Compound; Space group; System; Theory; Remark; Result; expt.
Y2ScGaN4; R3m; -; GGA-PBE; doubtful: it includes the strain energy of another functional's geometry; formation energy -1.26 eV/atom; -
LaNdFeO4; I4mm; -; r²SCAN; -; largest spin moment on one atom 3.378 μB; -
NbSiAs; P4/nmm; -; GGA-PBE; -; volume 16.3 Å³/atom; volume 16.04 Å³/atom (diffraction)
V2SSe3; -; isolated sheet, fixed W2SSe3 cell; GGA-PBEsol; -; net magnetic moment 0.30 μB/atom; -
AuBi3; P4/mmm; under an applied pressure of 3 GPa; WC; -; "density of states within about 0.2 eV of the Fermi level 0.449 states/eV per atom; mean Fermi velocity 11.32 10⁵ m/s"; -
MgHg5S3Se3; P3m1; -; PET-MAD-S 1.6 (machine-learned potential); -; volume 27.3 Å³/atom; -
ZrGe2N4; R3m; -1.5% uniaxial strain along [0001]; HSE06; -; theoretical smallest direct gap 2.243 eV; -
GeBiSbTe4; -; isolated sheet, in-plane strain: -2%, biaxial; WC; -; theoretical band gap 0.56 eV; -